Computed values

We ran r²SCAN on Ba2ZrTiO6 in Amm2, orthorhombic and found that its net spin moment is 0.00 Bohr magnetons per atom.

We ran HSE on thortveitite-type In2Ge2O7 in C2/m, monoclinic and found that its net spin moment is 0.00 Bohr magnetons per atom.

When colquiriite-type LiCaGaF6 is calculated with r²SCAN, the calculated minimum direct energy gap is 7.73 eV.

We ran r²SCAN on Sr3Ca2Ge3 in I4cm, tetragonal and found that its transport spin polarization (negative if minority spins dominate) is 0.0 %, its lowest Drude plasma frequency in any crystal direction is 0.57 eV, its free-carrier plasma frequency along the direction where it is highest is 1.42 eV, its bulk resistivity times mean free path, ρ0λ is 87.6 10⁻¹⁶ Ω m², its resistivity × electron MFP, best axis is 62.6 10⁻¹⁶ Ω m² and its highest ρλ among the transport axes is 438.6 10⁻¹⁶ Ω m².

When TlF in P213, cubic is calculated with optB86b-vdW, the average volume per atom is 21.4 Å3/atom. Experimentally, TlF (Pma2) has a volume of 21.63 Å³/atom (diffraction).

When TiW in Fd-3m, cubic is calculated with r²SCAN, the largest local moment is 0.66 μB, the net magnetization is 0.30 T, the Fermi-level spin polarization magnitude is 23 % and the E(lowest non-FM order) − E(FM) is 7 meV per magnetic atom.

We ran rev-vdW-DF2 on Ga2AsSeI in Pmn21, orthorhombic and found that its formation energy from the elements is -0.45 eV atom⁻¹.

When Na2Ca2Rh3H12 in Fmmm, orthorhombic is calculated with GGA-PBEsol, the intrinsic resistivity at 300 K is 3.5 micro-ohm cm.